DFT results

At the r2SCAN+SOC level, Ti3Zn2Ga (P4/mmm) shows an average volume per atom of 15.3 Å^3/atom. At the r²SCAN level, MnFe$_{3}$Ni (#107) (remark: doubtful) shows an average volume per atom of 12.1 Å^3/atom. At the MACE-MPA-0+D3(BJ) (machine-learned potential) level, Na$_{3}$Sr$_{3}$As$_{2}$Sb (#189) shows an average volume per atom of 27.4 Å^3/atom. According to MACE-MPA-0 (machine-learned potential), CoAl$_{5}$ (#164) has an average volume per atom of 15.0 Å^3/atom. At the MACE-MPA-0 (machine-learned potential) level, ZrScCo$_{4}$Al$_{2}$ (#123) shows an average volume per atom of 13.7 Å^3/atom. At the EAM (force field) level, TiCu5 (F-43m) shows an average volume per atom of 13.1 Å^3/atom. According to HSE12s, In$_{3}$Ga$_{3}$As$_{2}$Sb$_{4}$ (#21) has an average volume per atom of 23.7 Å^3/atom. According to rSCAN, Sc$_{2}$PN (#123) has an average volume per atom of 15.2 Å^3/atom. At the HSE06 level, Ca$_{2}$Zn$_{3}$Al (#194) shows an average volume per atom of 20.7 Å^3/atom. At the PBEsol level, LaTa$_{2}$Si$_{2}$C (#123) shows an average volume per atom of 17.2 Å^3/atom. According to PBEsol, SnZrS$_{3}$ (#62) has an average volume per atom of 23.1 Å^3/atom. Experiment gives it a volume of 23.63 Å³/atom (295 K, diffraction). At the HSE06+D3 level, SnSiS$_{2}$Se$_{2}$ (#1) shows an average volume per atom of 22.5 Å^3/atom. According to r2SCAN+D3(BJ), TaBSe (#166) has an average volume per atom of 14.9 Å^3/atom. At the vdW-DF level, Li$_{2}$PdZnO$_{4}$ (#10) shows an average volume per atom of 10.1 Å^3/atom. According to r²SCAN, Zr$_{2}$CoNiSb$_{2}$ (#122) has an average volume per atom of 18.8 Å^3/atom. At the PBEsol level, Hf$_{3}$AlP (#63) shows an average volume per atom of 19.3 Å^3/atom. According to SevenNet-0 (machine-learned potential), Ag$_{3}$Cu (#129) has an average volume per atom of 16.5 Å^3/atom. At the HSE06 level, Ba$_{3}$SrO$_{8}$ (#71) shows an average volume per atom of 16.0 Å^3/atom. At the PBEsol level, TeSeO$_{4}$ (#20) shows an average volume per atom of 14.0 Å^3/atom. Experiment gives TeSeO4 (P1) a volume of 15.14 Å³/atom (diffraction). At the r²SCAN level, ZrW$_{2}$MoN$_{2}$ (#99) shows an average volume per atom of 12.9 Å^3/atom. According to r2SCAN+D3(BJ)-ATM, Zr$_{2}$N$_{2}$O (#12) has an average volume per atom of 13.9 Å^3/atom. According to PBEsol, HfZrPt$_{2}$GaBi (#82) has an average volume per atom of 20.8 Å^3/atom. According to r²SCAN, CsCl-type neptunium monoarsenide has an average volume per atom of 23.0 Å^3/atom. Measurements on NpAs (Fm-3m) find a volume of 24.67 Å³/atom (diffraction). According to PET-OMAD-S (machine-learned potential), caesium silver bismuth chloride (#87) has an average volume per atom of 30.4 Å^3/atom. Experimentally, Cs2AgBiCl6 (Fm-3m) has a volume of 31.43 Å³/atom (293 K, diffraction).